{"formula": "GaB2N3", "sg": "Cmcm", "xc": "DFT-HSE06", "calculated band gap [eV]": 3.83}
{"formula": "mercury magnesium telluride (HgMg4Te5)", "sg": "I-4", "xc": "HSE06@PBE", "calculated band gap [eV]": 2.42}
{"formula": "ZnCd3Te4", "sg": "P-43m", "case": "-1.2% uniaxial strain along [110]", "xc": "HSE03", "calculated band gap [eV]": 1.68}
{"formula": "lead molybdenum oxide (Pb2MoO5)", "sg": "C2/m", "case": "+2% strain along the [010] axis, no transverse cell relaxation", "xc": "DFT-r2SCAN", "calculated band gap [eV]": 3.19, "experiment": "unstrained Pb2MoO5 (C2/m): band gap 4.25 eV (single crystal, optical absorption edge)"}
{"formula": "mercury cadmium sulfide (HgCd3S4)", "sg": "P3m1", "xc": "HSE06@PBE", "calculated band gap [eV]": 1.40}
{"formula": "ZnSiN2", "sg": "R3m", "case": "(0001)-plane biaxial strain: -3%", "xc": "HSE06@PBE", "calculated band gap [eV]": 2.22}
{"formula": "TaNbV2O10", "sg": "Pm", "case": "-0.5% biaxial strain in the (100) plane", "xc": "DFT-PBE", "calculated band gap [eV]": 1.51}
{"formula": "WMoSi4", "sg": "Cmmm", "xc": "RPBE", "calculated band gap [eV]": 0.00}
{"formula": "cadmium mercury zinc sulfide (Cd2HgZnS4)", "sg": "P3m1", "case": "(0001)-plane biaxial strain: +1.6%", "xc": "DFT-r2SCAN", "calculated band gap [eV]": 1.06}
{"formula": "tetragonal PbTiO3", "case": "-3.6% (110) biaxial strain, out-of-plane dimension fixed", "xc": "DFT-PBE", "calculated band gap [eV]": 1.78}
{"formula": "GeSi5", "sg": "P3m1", "case": "+2% strain along the [0001] axis, no transverse cell relaxation", "xc": "DFT-PBE", "calculated band gap [eV]": 0.52}
{"formula": "PdAgAuIn intermetallic", "sg": "P3m1", "xc": "DFT-PBE", "calculated band gap [eV]": 0.00}
{"formula": "scandium bismuth gallium oxide (ScBiGa2O6)", "sg": "R3", "xc": "GW (G0W0 from PBE)", "calculated band gap [eV]": 3.95}
{"formula": "K2Zn3P2Br2", "sg": "Ima2", "xc": "DFT-PBEsol", "calculated band gap [eV]": 2.07}
{"formula": "PbSiC2", "sg": "P3m1", "case": "-3% biaxial strain in the (0001) plane, other dimensions held", "xc": "DFT-PBE", "calculated band gap [eV]": 0.46}
{"formula": "antifluorite Na2S", "sg": "Fm-3m", "case": "(001)-plane biaxial strain: -0.5%", "xc": "GW (G0W0 from PBE)", "calculated band gap [eV]": 4.20}